DFT results

According to DFT (PBEsol), a neutral Hf vacancy in hafnium zirconate in No. 11 (supercell of 24 atoms) (remark: doubtful) has a maximum site-projected spin moment of 0.897 μB.

According to DFT (PBE), the (11-20) surface plane of TiSnSe in No. 156 (6.7 Å thick film) (remark: doubtful: it includes the strain energy of another functional's geometry) has a surface energy per unit area of 0.6 J m⁻².

At the DFT (PBEsol) level, a neutral native Ba interstitial in Ba2TiNbO6 in No. 123 (supercell of 30 atoms) shows a largest displacement of a host atom of 0.541 angstrom.

At the DFT (PBE) level, the (11-20) surface plane of InAlPSb in No. 156 (6.5 Å thick film) shows an E_vac − E_VBM of 5.1 eV.

According to DFT (PBE), PtPdGeSi in Pmn21 has a V/N of 16 Å3/atom.

According to optB88-vdW, ZnCd3O4 in No. 221 has a bulk modulus B of 155 GPa.

At the RPBE level, an O-for-C substitution in dititanium carbide in No. 141 (on 1 of 8 sublattice sites) (remark: doubtful: it includes the strain energy of another functional's geometry) shows a substitutional energy of -2.9 eV.

At the DFT (PBE) level, a neutral native Si interstitial in alpha-zirconium monosilicide (Zr-rich case, periodic cell with 32 atoms) shows a formation energy E_f of 5.9 eV.

According to r2SCAN meta-GGA, the (0 1 0) surface plane of o-hafnium dioxide in No. 29 (5.0 Å thick film) has an E_vac − E_VBM of 7.5 eV.

According to DFT (PBE), a (11-20) film of CsKBr2 (about 7 Å thick, with Na for the outermost Cs) has an E_vac − E_VBM of 6.0 eV.

At the DFT (PBEsol) level, the (1 0 0) surface plane of BiCuSeO in No. 129 (7.9 Å thick film) shows an electron affinity χ of 3.9 eV.

According to HSE06 hybrid DFT, the (11-20) surface of InGaAl3As5 in R3m (6.2 Å film) has an electron affinity χ of 4.7 eV.

According to DFT (PBE), the (11-20) surface plane of GeSiC2 in No. 160 (6.4 Å thick film) has a theoretical E_gap of 0.0 eV.

According to optB88-vdW, the (1 0 0) surface plane of Ga2Ta3 in No. 127 (6.8 Å thick film) (remark: doubtful: it includes the strain energy of another functional's geometry) has a surface energy per unit area of 2.7 J m⁻².

At the r2SCAN+D3(BJ) level, an isolated sheet of BeSiCTe in No. 160 (number of layers: 2) (remark: doubtful) shows an electron work function of 5.0 eV.

At the LAK level, the (0 0 1) surface plane of strontianite (strontium carbonate) (16.8 Å thick film) (remark: doubtful: it includes the strain energy of another functional's geometry) shows a surface energy per unit area of 0.8 J m⁻².

At the DFT (PBEsol) level, MnFeTi4O8 in No. 216 shows a D_calc of 4.766 g/cm3, a mean NN distance of 1.980 angstrom, a length of lattice vector a of 8.433 angstrom, a mean interatomic distance between manganese and its 4 nearest neighbouring atoms of 1.986 angstrom and a mean interatomic distance between iron and its 4 nearest neighbouring atoms of 1.935 angstrom.

At the DFT (PBE) level, Mg2SnGeO6 in No. 146 shows a ΔHf of -2.1 eV atom⁻¹.

According to DFT-LDA, PtAg2H2 in No. 12 has a D(E) averaged from about 0.4 eV below to about 0.4 eV above EF of 0.162 states/eV per atom.

At the DFT (PBEsol) level, Ca2Cl3F in No. 224 (remark: doubtful: the cell and its end members may not have kept one structure) shows an excess enthalpy over a mechanical mixture of Fm-3m CaF2 and Fm-3m CaCl2 of 146.1 meV per atom.

According to DFT-LDA, Hg2AsI in No. 160 has a V/N of 32 Å3/atom.

At the r2SCAN meta-GGA level, SrCo2As2 in No. 139 shows a D(E) averaged from about 0.2 eV below to about 0.2 eV above EF of 0.559 states/eV per atom, a spin polarization near EF of 20.52 % and a maximum site-projected spin moment of 0.700 μB.

According to LAK, the (11-20) surface of In4GaAs2Sb3 in R3m (9.0 Å film) has an electron affinity χ of 3.9 eV.

At the DFT (PBEsol) level, a neutral C vacancy (site 3 of 3) in Al8C3Si3 in P1 (28-atom cell) shows a D(E) averaged from about 0.4 eV below to about 0.4 eV above EF of 0.267 states/eV per atom.

According to PW91, the (11-20) surface of GeSi3 in R3m (9.7 Å film, hydrogen-capped) has an electron affinity χ of 3.6 eV.

At the DFT (PBEsol) level, an O-for-N substitution (next to 2 Nb and 4 Ta) in Ta2NbN3 in No. 38 (on 1 of 15 sublattice sites) shows a substitutional energy of -0.6 eV.

At the EAM (force field) level, hcp zirconium shows a V/N of 23 Å3/atom. In experiments on it, the volume is 23.28 Å³/atom (diffraction).

At the DFT (PBEsol) level, the (11-20) surface plane of LiMoC2 in No. 166 (6.1 Å thick film) shows an electron work function of 4.6 eV.

According to HSE06 hybrid DFT, an isolated sheet of AlGa5Te5Se has an electron affinity χ of 3.6 eV.

According to MACE-MPA-0 (machine-learned potential), the (11-20) surface plane of In2GaAs3 in No. 156 (4.2 Å thick film) has a surface energy per unit area of 0.4 J m⁻².

At the DFT (PBEsol) level, a (10-10) thin film of Ti2Ga (thickness ~8 Å, Ag replacing the outermost Ga atoms) shows a mean NN distance of 2.563 angstrom, a height difference Δz between the highest and lowest atoms of 6.580 angstrom and a distance from a substituent to the closest unsubstituted atom of the slab of 2.597 angstrom.

According to DFT (PBEsol), diplatinum silicide in No. 69 ((110) biaxial strain, ε∥ = +1.2%) has a length of lattice vector a of 5.515 angstrom, a cell length b of 5.622 angstrom and a cell parameter along the c axis of 6.022 angstrom.